AuTeI (No. 14); optB86b-vdW; calculated bandgap energy: 0.81 eV; vs lab value: optical gap = 0.9 eV (approximate value, spectral reflectance)
CsYCdSe3 (Cmcm), on the r2SCAN+rVV10 structure; PBE0; calculated bandgap energy: 3.80 eV; vs lab value: optical gap = 2.54 eV (for light along the 11.1 Å axis, at an unstated temperature, by optical absorption, on a single crystal)
LaVO4 (P21/c); revTPSS; calculated bandgap energy: 3.63 eV; vs lab value: band gap = 3.5 eV (monoclinic monazite, powder)
rock-salt NaBr (Fm-3m); PBE0; calculated bandgap energy: 6.04 eV; vs lab value: band gap = 7.7 eV (single crystal)
Fe4O5 (No. 63); revPBE; calculated bandgap energy: 0.00 eV
Sm4GaSbS9 (No. 41); HSE06+D3 (remark: 4f levels left out); calculated bandgap energy: 3.03 eV; vs lab value: band gap = 2.23 eV (orthorhombic)
chrysoberyl (beryllium aluminate); r2SCAN+rVV10; calculated bandgap energy: 7.36 eV; vs lab value: band gap = 9.0 eV (approximate value)
bismuth zinc oxyborate (Bi2ZnB2O7) (No. 32); HSEsol; calculated bandgap energy: 3.62 eV; vs lab value: Bi2ZnB2O7 (phase not stated): band gap = 3.03 eV
cyanospinel potassium tetracyanocadmate; HSE06+D3; calculated bandgap energy: 7.68 eV
Dy-211 (BaDy2CuO5); revPBE (remark: 4f levels left out); calculated bandgap energy: 0.87 eV
double perovskite Ba2MgWO6 (Fm-3m), on the r2SCAN structure; LC-ωPBE; calculated bandgap energy: 9.78 eV
cadmium stannate (Cd2SnO4) (No. 55); PBE0; calculated bandgap energy: 2.77 eV
Rb4Ge(P2S6)2 (C2/c); MS2; calculated bandgap energy: 2.67 eV; vs lab value: Rb4Ge(P2S6)2 (monoclinic): band gap = 3.0 eV
manganese(II) iodide (MnI2) (No. 164); r2SCAN0; calculated bandgap energy: 4.58 eV; vs lab value: MnI2 (P-3m1): band gap = 4.4 eV (film, 1 layer, scanning tunnelling microscopy and spectroscopy)
La2Ti2O7 (P21), on the r2SCAN structure; HSE06 with spin-orbit coupling; calculated bandgap energy: 4.48 eV; vs lab value: band gap = 3.8 eV (monoclinic perovskite)
Re4Si7 (Cm); BLYP; calculated bandgap energy: 0.00 eV; vs lab value: ReSi1.75 (alloy, triclinic, P1): band gap = 0.12 eV (298 K, indirect, optical measurements)